- TiAg$_{2}$In (space group P2/m, no. 10): DFT-PBEsol ΔH$_{f}$ 0.00 eV per atom
- Mg$_{6}$LaHf (space group P4/mmm, no. 123): DFT-r2SCAN computed bandgap 0.00 eV
- W3N2 (space group R-3c): DFT-HSE06 ΔH$_{f}$ 0.04 eV per atom
- ZnMoO$_{4}$ (space group P2/c, no. 13), +3% [001] uniaxial strain, lateral dimensions fixed: HSE06+BSE binding energy E$_{b}$ of the lowest-energy direct exciton 0.540 eV, E$_{opt}$ (first bright exciton) 3.231 eV, refractive index at 589 nm including excitonic effects 2.423
- TaWRu$_{4}$Rh$_{2}$ (space group P4/mmm, no. 123): DFT-r2SCAN electron-phonon resistivity at 300 K 13.4 μΩ cm
- Li$_{2}$InAlSe$_{4}$ (space group I$\bar{4}$2m, no. 121): r2SCAN+D3(BJ)-ATM harmonic average of the effective mass of holes over crystal directions 1.155 m₀
- hexagonal close-packed Zr, applied [11$\bar{2}$0]–[0001] shear of +4.5%: DFT-HSE06 computed bandgap 0.00 eV [experimental value: unstrained Zr (P63/mmc): band gap 0 eV (a metal, no gap)]
- Nb$_{2}$IrPt$_{5}$ (space group I4/mmm, no. 139), -2% strain applied along the [100] axis: DFT-PBEsol cell volume per atom 15.2 Å³/atom